Simulation summary

With MACE-MPA-0 (machine-learned potential), we obtain for Nb on the Ti site in SiTi in Cmmm (1 in every 16 substituted) a substitution energy E_sub of 0.39 eV.
With PBE, we obtain for the (100) AsGaIn₂Sb₂ surface in Imm2 (t_film = 8.8 Å) an ionization energy of 4.58 eV.
Calculations on the (100) surface of CuSe2 in Pnnm (5.0 Å film) with PBEsol yield a work function Φ of 5.09 eV.
Calculations on neutral antisite Rh on the Li sublattice in Ga₄Li₂PtRh in R-3m (32-atom supercell) with r²SCAN+rVV10 yield a near-Fermi-level density of states (DOS, window half-width ≈ 0.4 eV) of 0.299 states/eV per atom.
With LDA, we obtain for rock-salt HfN in Fm-3m a V/N of 11.1 Å^3/atom. When it is measured, the volume is 11.53 Å³/atom (diffraction).
Calculations on NZr in P6₃/mmc with rev-vdW-DF2 yield a near-Fermi-level density of states (DOS, window half-width ≈ 0.2 eV) of 0.269 states/eV per atom.
Calculations on a substitutional P impurity in C in Fmmm (1 in every 48 substituted) with r²SCAN+rVV10 (remark: doubtful: the cells may differ in a second way, such as a distortion that only some of them made, so their differences needn't come from the stated change) yield a substitution energy E_sub of 3.51 eV.
With LDA (VWN), we obtain for Si₄TaTiW₂ in Pmm2 a near-Fermi-level density of states (DOS, window half-width ≈ 0.4 eV) of 0.483 states/eV per atom.
Calculations on LaMn2Si2 in I4/mmm (under -1.5% of biaxial strain in the (001) plane) with PBEsol yield a lattice constant a of 3.907 Å and a c lattice constant of 10.65 Å. In experiments on unstrained LaMn2Si2 (I4/mmm), a = 4.108, c = 10.685 Å (diffraction).
Calculations on the (11-20) MgO₂Zn surface in R-3m (t_film = 9.0 Å) with HSE06@PBE yield an ionization energy of 6.21 eV.
Calculations on C₃Si₈Sn in Cm with LDA yield a near-Fermi-level density of states (DOS, window half-width ≈ 0.4 eV) of 0.152 states/eV per atom.
Calculations on AlCoRu in I4mm with PBE yield a near-Fermi-level density of states (DOS, window half-width ≈ 0.2 eV) of 0.706 states/eV per atom, a Fermi-surface average of v_F of 3.079 10⁵ m/s, a spin polarisation near the Fermi level of 17.20 % and a maximum local spin moment of 1.412 μB.